First-principles data

TaW2MoSe8 in Pmm2
functional: r2SCAN+rVV10
DOS near EF (about ±0.4 eV): 0.308 states/eV per atom

hexagonal tungsten mononitride in #194, neutral vacancy on the W sublattice, simulation box of 36 atoms
functional: DFT (PBEsol)
avg. 1NN radial relaxation around the defect (+ outward, − inward): -0.011 Å
maximum host-atom displacement: 0.180 Å

tetragonal SnSi4C3Ge2 in #119
functional: PET-OMat-S (machine-learned potential)
modulus of rigidity (Hill average): 66.23 GPa
E_VRH: 166.4 GPa
second-order elastic constant C11: 176.3 GPa
second-order elastic constant C12: 66.76 GPa
second-order elastic constant C13: 87.60 GPa
second-order elastic constant C33: 193.0 GPa

tetragonal ZnPdMg2 in #123
functional: DFT (PBEsol)
lattice parameter a: 3.178 Å
c: 6.468 Å
mass per unit volume: 5.601 g/cm³
nearest-neighbor distance averaged over all atoms: 2.744 Å
minimum interatomic distance: 2.718 Å

cubic HgPt3 in #221, (111) face, 11.6 Å thick film
functional: optB88-vdW
DOS near EF (about ±0.2 eV): 1.053 states/eV per atom

ZrSi2 in Cmcm, (001) surface, 3.7 Å film
functional: DFT (r2SCAN)
work function Φ: 4.21 eV
measured: ZrSi2 (Cmcm): work function 3.95 eV

Sn2ZrS6, two-dimensional crystal
functional: DFT (PBEsol)
electron affinity χ: 5.68 eV

orthorhombic NiPtGe in #59
functional: DFT (PBE)
DOS near EF (about ±0.2 eV): 0.505 states/eV per atom

monoclinic ordered Ge0.5Si2.5N4 in #6, S substituting for N (site 3 of 8), 1 out of 16
functional: DFT-LDA
M_tot per cell: 1 μ_B
maximum local spin moment: 0.083 μ_B

rhombohedral ordered Ga0.5Al0.5Sb in #160, neutral antisite Ga on the Sb sublattice (next to 3 Al and 1 Ga), 28 atoms per supercell, pure elements as reference
functional: AM05
remark: doubtful: it includes the strain energy of another functional's geometry
E_form: 1.84 eV

alpha-SnS in Pnma, sheet, 3 layers
functional: hybrid DFT (HSE06)
IP: 4.92 eV
measured: SnS (Pnma): ionisation energy 4.71 eV (single crystal, 300 K, XPS)

cubic SnPdZr in #216
functional: DFT (PBEsol)
volume per atom: 20.9 Å3/atom
measured: volume 21.05 Å³/atom (diffraction)